Simulation summary

Within DFT (r2SCAN), nickel tantalate (space group P-1) (+2% biaxial strain in the (001) plane) (remark: doubtful) is found to have a harmonic average of the effective mass of holes over crystal directions of 4.655 m0.

YBiV2O8 (space group I-4) was studied in DFT (PBE), where its harmonic average of the effective mass of holes over crystal directions equals 1.494 m0.

Bi2Sb2S3Te3 (space group Cm) (-1% biaxial strain in the (010) plane) was studied in PBE+D3(BJ), where its harmonic average of the effective mass of holes over crystal directions equals 0.143 m0, its strain energy equals 1.306 meV/atom and its average in-plane stress (tensile positive) equals -0.728 GPa.

Within r²SCAN+D3(BJ), beta-copper monochloride is found to have a harmonic average of the effective mass of holes over crystal directions of 1.164 m0. When CuCl (F-43m) is measured, the hole mass is 2 m_e (experimental value from a literature table).

Within DFT (PBEsol), InGa4P3As2 (space group R3m) (-1% biaxial strain in the (10-10) plane) is found to have a harmonic average of the effective mass of holes over crystal directions of 0.156 m0, a strain energy of 2.311 meV/atom and an average in-plane stress (tensile positive) of -1.579 GPa.

Within revPBE+D3(BJ), ordered In0.5Ga0.5P (space group P-4m2) is found to have a harmonic average of the effective mass of holes over crystal directions of 0.165 m0.

Within DFT (PBEsol), Mg8S7Se (space group P3m1) (+1% uniaxial strain along [0001]) is found to have a harmonic average of the effective mass of holes over crystal directions of 0.688 m0, a strain energy of 0.475 meV/atom and a uniaxial stress σ (positive in tension) of 0.677 GPa.

Pb2ZrTiO6 (space group P4mm) (+1.2% biaxial strain in the (001) plane) was studied in DFT-LDA, where its harmonic average of the effective mass of holes over crystal directions equals 0.550 m0.

Within DFT (PBE), ordered In0.75Al0.25P (space group Amm2) (-2% uniaxial strain along [010]) is found to have a harmonic average of the effective mass of holes over crystal directions of 0.209 m0, a strain energy of 2.971 meV/atom and a uniaxial stress σ (positive in tension) of -1.910 GPa.

Within mBJ, AlScFe2O6 (space group R3) (remark: doubtful) is found to have a harmonic average of the effective mass of holes over crystal directions of 4.553 m0.

Within r²SCAN+SOC, BaSrHfSnO6 (space group Pmmm) (+1.6% uniaxial strain along [010]) (remark: doubtful) is found to have a harmonic average of the effective mass of holes over crystal directions of 1.225 m0.

Within DFT (PBE), MgInAlO4 (space group R3m) is found to have a harmonic average of the effective mass of holes over crystal directions of 2.646 m0, a polycrystalline shear modulus in the Voigt-Reuss-Hill approximation of 66.69 GPa, a Young's modulus E in the Hill approximation of 175.3 GPa, an elastic modulus C11 of 243.2 GPa and an elastic modulus C12 of 121.5 GPa.